Simulation summary

InSmBa2Te5 [Cmc2_1] by B3LYP → atomic volume 40.0 Å^3/atom [observed: volume = 35.76 Å³/atom (153 K, diffraction)]
Fe2Ge3 [P-4c2] by B3LYP → Fe spin magnetic moment ms 2.60 μB
honeycomb sodium iridate by r²SCAN → a-axis length 5.471 Å, lattice constant b 9.458 Å, lattice constant c 5.545 Å, β angle 109.60 degrees [observed: a = 5.43, b = 9.4, c = 5.61 Å (single crystal, single-crystal XRD, on the paper's own axes)]
disodium oxide (Na2O) [Fm-3m] by r2SCANh → atomic volume 13.7 Å^3/atom [observed: volume = 14.25 Å³/atom (diffraction)]
SnZrS3 [Pnma] by vdW-DF2 → a-axis length 9.732 Å, lattice constant b 3.864 Å, lattice constant c 14.266 Å [observed: a = 9.188, b = 3.717, c = 13.839 Å (295 K, diffraction, on the paper's own axes)]
AgHf [P4/nmm] by OFR2 → atomic volume 18.9 Å^3/atom
perovskite lanthanum indate by GGA-PBE → a-axis length 6.007 Å, lattice constant b 8.346 Å, lattice constant c 5.771 Å [observed: a = 5.722 Å (orthorhombic perovskite, a, setting, on the paper's own axes)]
cubic uranium(IV) oxide by r²SCAN → atomic volume 13.6 Å^3/atom [observed: volume = 13.63 Å³/atom (diffraction)]
BiAgP2S6 [P-1] by HSEsol → computed smallest valence-to-conduction band separation at the same k-point 2.11 eV [observed: band gap = 1.7 eV (powder, 295 K, diffuse reflectance)]
lithium zinc phosphate (LiZnPO4) [Cc] by PBE+D3 (remark: of the electrons alone, at long wavelengths) → index of refraction (n) 1.65, birefringence 0.0139
gamma′-tetrairon nitride [Pm-3m] by rVV10 → atomic volume 11.0 Å^3/atom [observed: Fe4N (P-43m): volume = 10.89 Å³/atom (diffraction)]
L12 trinickel aluminide by r²SCAN → formation enthalpy -0.42 eV per atom [observed: formation enthalpy = -36.6 kcal/mol (L1_2)]
L12 Pd3Y by rVV10 → a-axis length 4.159 Å [observed: a = 4.076 Å (ordered Cu3Au type)]
matlockite-type strontium fluoride chloride [P4/nmm] by rVV10 → computed bandgap energy 5.77 eV
2H-molybdenum diselenide by r2SCAN+rVV10 → atomic volume 20.6 Å^3/atom
spinel ZFO by r2SCAN+U → B0 184 GPa [observed: bulk modulus = 178 GPa (spinel, powder, 298 K, isothermal, third-order Birch-Murnaghan fit, high-pressure X-ray diffraction)]
pyrochlore yttrium dititanate by vdW-DF3-opt2 → isotropic modulus of rigidity 106 GPa, orientation-averaged Young's modulus 269 GPa, isotropic Poisson's ratio 0.271, elastic stiffness c11 346 GPa, elastic stiffness c12 120 GPa, elastic stiffness c13 120 GPa [observed: C11 = 329.5 GPa (single crystal, resonant ultrasound spectroscopy)]
Li2WO6Te [P2_1/c], on the r2SCAN structure by G0W0@r2SCAN → computed smallest valence-to-conduction band separation at the same k-point 5.80 eV
Co2VGa [Fm-3m] by GGA-PBE → a-axis length 5.762 Å [observed: a = 5.779 Å]
rhombohedral antimony by GGA-PBEsol → B0 45 GPa [observed: bulk modulus = 41.1 GPa (298 K)]
iron pyrite (FeS2) by PBE0 → B0 132 GPa [observed: bulk modulus = 140 GPa (pyrite, 298 K)]
potassium metasilicate (K2SiO3) [P2_1/c] by r²SCAN → atomic volume 16.7 Å^3/atom [observed: volume = 16.80 Å³/atom (diffraction)]
Gd4GaSbS9 [Aea2], on the r2SCAN structure by PBEsol-1/2 → computed smallest valence-to-conduction band separation at the same k-point 2.52 eV [observed: band gap = 2.41 eV (orthorhombic)]
CsCl-type thallous bromide by HSE → clamped-ion dielectric permittivity ε(∞) 5.14 [observed: electronic permittivity = 5.4 (from n squared)]
marcasite-type osmium diphosphide by r²SCAN → a-axis length 5.101 Å, lattice constant b 5.909 Å, lattice constant c 2.943 Å [observed: a = 5.101, b = 5.902, c = 2.918 Å (diffraction, on the paper's own axes)]
rubidium calcium fluoride (RbCaF3) [Pm-3m] by BEEF-vdW → formation enthalpy -3.63 eV per atom
orthorhombic gadolinium aluminate by DFT-LDA (remark: in its own antiferromagnetic order) → magnetic moment per atom 0.00 Bohr magnetons per atom
Au2Zr [I4/mmm] by HSEsol → a-axis length 3.537 Å, lattice constant c 8.713 Å [observed: a = 3.53 Å (MoSi2 type)]
CsBa2SnS4Cl [P21/c] by r2SCANh → formation enthalpy -1.86 eV per atom
CdI2-type titanium dichloride [P-3m1] by AM05 (remark: it relaxed far from the starting structure) → Ti spin magnetic moment ms 0.00 μB
1T-zirconium(IV) sulfide by PET-OMat, harmonic, on a structure that the potential relaxed and DFT didn't (remark: without LO-TO splitting) → highest Γ-point phonon frequency 324 cm-1 [observed: highest zone-centre phonon = 332.7 cm⁻¹ (1T trigonal (phase I), powder, Raman scattering)]
iron digermanide (FeGe2) [I4/mcm] by AM05 → a-axis length 5.804 Å, lattice constant c 4.866 Å [observed: a = 5.9, c = 4.94 Å (tetragonal)]